Task: estimate the the RPA on the volume (on r2SCAN's orbitals) result for HfCuGa (space group P6_3/mmc, No. 194).
Answer: RPA equilibrium volume 15.87 A^3/atom

Q: What does the RPA on the volume (on r2SCAN's orbitals) give for potassium dititanate (K2Ti2O5) (space group C2/m, No. 12)?
A: The RPA equilibrium volume is 15.55 A^3/atom.

Q: What does the RPA on the volume (on r2SCAN's orbitals) give for Th3Pd2Ge4 (space group C2/m, No. 12)?
A: The RPA equilibrium volume is 21.53 A^3/atom.

Q: What does the RPA on the volume (on r2SCAN's orbitals) give for β-yttrium pyrosilicate?
A: The RPA equilibrium volume is 13.02 A^3/atom.
As measured, it has a volume of 12.91 Å³/atom (100 K, diffraction).

Task: estimate the the RPA on the volume (on r2SCAN's orbitals) result for Fe7Al3 (space group R-3m, No. 166).
Answer: RPA equilibrium volume 12.43 A^3/atom

Q: What does the RPA on the volume (on r2SCAN's orbitals) give for Li7TaO6 (space group R3, No. 146)?
A: The RPA equilibrium volume is 9.12 A^3/atom.

Q: What does the RPA on the volume (on r2SCAN's orbitals) give for Th2AsON (space group P3m1)?
A: The RPA equilibrium volume is 19.86 A^3/atom.

Q: What does the RPA on the volume (on r2SCAN's orbitals) give for Nb2Cu2Be15 (space group R-3m)?
A: The RPA equilibrium volume is 9.21 A^3/atom.

Q: What does the RPA on the volume (on r2SCAN's orbitals) give for LiAg2Cl3 (space group P-3m1)?
A: The RPA equilibrium volume is 19.65 A^3/atom.

Q: What does the RPA on the volume (on PBEsol's orbitals) give for Na2MgGeO4 (space group Pc)?
A: The RPA equilibrium volume is 13.41 A^3/atom.

Task: estimate the the RPA on the volume (on PBEsol's orbitals) result for Na2SO4 (space group Pnma).
Answer: RPA equilibrium volume 12.38 A^3/atom
Experiment gives Na2SO4 (Cmcm) a volume of 12.57 Å³/atom (diffraction).

Q: What does the RPA on the volume (on r2SCAN's orbitals) give for CaAg4Ga2 (space group I4/mmm, No. 139)?
A: The RPA equilibrium volume is 18.58 A^3/atom.

Q: What does the RPA on the volume (on r2SCAN's orbitals) give for monoclinic Na3YCl6 (space group P21/c)?
A: The RPA equilibrium volume is 24.24 A^3/atom.
Experiment gives it a volume of 25.23 Å³/atom (293 K, diffraction).

Q: What does the RPA on the volume (on r2SCAN's orbitals) give for NbNiH3 (space group Cmcm, No. 63)?
A: The RPA equilibrium volume is 7.19 A^3/atom.

Task: estimate the the RPA on the volume (on r2SCAN's orbitals) result for CuBS2 (space group I-42d).
Answer: RPA equilibrium volume 14.14 A^3/atom

Q: What does the RPA on the volume (on r2SCAN's orbitals) give for Ca2P2O7·2H2O (space group P-1, No. 2)?
A: The RPA equilibrium volume is 11.11 A^3/atom.
Experiment gives it a volume of 11.17 Å³/atom (diffraction).